[HSE] MgCd2Te3 (Cc), (010) surface, 20.6 Å film: mean distance to the nearest neighbour = 2.790 Å, distance between the film's outermost nuclei = 18.90 Å, shortest distance between two atoms = 2.737 Å
[r²SCAN] Cu2S2TeZr (C2/m): formation energy = -0.9 eV per atom
[r2SCAN+rVV10] MoS7Se3W4 (Cm), neutral Mo_W center (site 2 of 4), cell size N_atoms = 30: mean outward shift of the defect site's first shell of neighbours = 0.001 Å, largest shift of a host atom = 0.010 Å
[SevenNet-0 (machine-learned potential)] Br6CrCs2Li (P-3m1): shear modulus (Hill average) = 4.00 GPa, Young's modulus (Hill average) = 10.72 GPa, elastic constant C11 = 18.76 GPa, elastic constant C12 = 9.28 GPa, elastic constant C13 = 4.06 GPa, elastic constant C33 = 27.98 GPa
[r2SCAN+SOC] BaCuIr (C2/m), Ca_Ba center, substitution level 1/12 (remark: doubtful: it includes the strain energy of another functional's geometry): substitution energy = -0.1 eV
[HISS] AsCu3Te4 (Pmn21), (0 1 0) face, t_film = 14.3 Å: work function = 5.8 eV
[r2SCAN+D3(BJ)] AlAsSe3 (C2/m), neutral Ar_i center, cell size N_atoms = 30: largest shift of a host atom = 0.336 Å
[PET-OMat-S (machine-learned potential)] Ge8S2SeSn2Te7 (Pm): bulk modulus = 30 GPa
[HSE12s+SOC] BaSr2Zn, (110) surface slab, approximately 8 Å thick, indexed in the ordered unit cell, with La on the outermost Ba sites: density of states within about 0.2 eV of the Fermi level = 0.989 states/eV per atom
[revTPSS] HgLaPd2Rh2 (Imm2): density of states within about 0.4 eV of the Fermi level = 0.944 states/eV per atom, energy of mixing from LaPd4Hg and LaRh4Hg in the F-43m structure = 34.80 meV/atom
[HSE] GeInN2Ti4 (P-6m2), O_N center, substitution level 1/8: density of states within about 0.4 eV of the Fermi level = 0.445 states/eV per atom
[r²SCAN] La3SSe2 (P-3m1), I_S center, substitution level 1/4: density of states within about 0.4 eV of the Fermi level = 0.577 states/eV per atom
[HSE] Ti4InN3 (P63/mmc): theoretical gap between filled and empty levels = 0.000 eV
[BEEF-vdW] Fe2NiPt (I4/mmm), (1 0 0) face, t_film = 5.5 Å: theoretical band gap = 0.0 eV
[vdW-DF-cx] AgAl2Co (I-4m2): density of states within about 0.2 eV of the Fermi level = 0.397 states/eV per atom, mean Fermi velocity = 4.863 10⁵ m/s
[HSE] Ti2VCN2 (I4/mmm), (001) surface, 12.7 Å film: density of states within about 0.2 eV of the Fermi level = 0.347 states/eV per atom
[r²SCAN] InSn3Bi (P21/m), (010) surface, 8.0 Å film (remark: doubtful: it includes the strain energy of another functional's geometry): surface energy = 0.2 J/m²
[HISS] Ru5Sc4Zr (P4/mmm): theoretical band gap = 0.0 eV
[LDA+U] MnFe2F8 (I-42m), (101) surface, 13.0 Å film (remark: not the ground state): largest spin moment on one atom = 4.600 μB
[r²SCAN] AgBi2IrO8 (P2/m), Te_Bi center, substitution level 1/4: lattice constant a = 4.642 Å, lattice constant b = 6.955 Å, lattice constant c = 4.813 Å, mean distance from the doped site to its 6 nearest neighbours = 1.984 Å, change in volume per atom = -1.994 %
[r²SCAN] As3Be4Na (R-3m), neutral O_i center, cell size N_atoms = 32: largest shift of a host atom = 0.703 Å
[r2SCAN+rVV10] IrO12Sc6 (R-3), neutral V_O center (3-fold site), cell size N_atoms = 38: theoretical gap between filled and empty levels = 0.477 eV
[r2SCAN-L] AcLaRb2S4 (P2/m), I_S center (next to 2 Ac, 1 La and 3 Rb), substitution level 1/16 (remark: doubtful: it includes the strain energy of another functional's geometry): substitution energy = 1.9 eV
[optPBE-vdW] Br3ClCs2Hg (Immm), neutral Hg_i center, supercell size: 35 atoms, reference: pure elements (remark: doubtful: it includes the strain energy of another functional's geometry): formation energy = 0.5 eV
[HSE] Sr2CaAu2 (P4/mbm), (101) surface, 11.8 Å film (remark: doubtful: it includes the strain energy of another functional's geometry): surface energy = 0.6 J/m²
[HSEsol] germanium monosulfide (P3m1), two-dimensional (2D) nanosheet, N = 3 layers: theoretical smallest direct gap = 1.631 eV; vs expt.: bulk GeS (Pnma): smallest direct gap = 1.59 eV (single crystal, 295 K, photoreflectance)
[WC] AuCu4In (F-43m), Mg_In center, substitution level 1/4: density of states within about 0.4 eV of the Fermi level = 0.335 states/eV per atom
[r2SCAN+rVV10] NiO4Rb4 (C2/m): largest spin moment on one atom = 1.029 μB
[optPBE-vdW] AgCu3Si4Zr2 (C222): density of states within about 0.4 eV of the Fermi level = 0.296 states/eV per atom, energy of mixing from ZrCu2Si2 and ZrAg2Si2 in the I4/mmm structure = 21.10 meV/atom
[GGA-PBEsol] scheelite-type scandium vanadate, (1 0 1) face, t_film = 4.4 Å: ionization energy = 7.4 eV
[HISS] CHfN3Zr3 (P4mm): density of states within about 0.2 eV of the Fermi level = 0.239 states/eV per atom
[PBEsol+DMFT] RuSc4Zn (P4/mmm): largest lasting moment of a d shell in the paramagnet = 0.016 μB, largest instantaneous moment of a d shell = 1.436 μB, mass enhancement of the quasiparticles = 1.010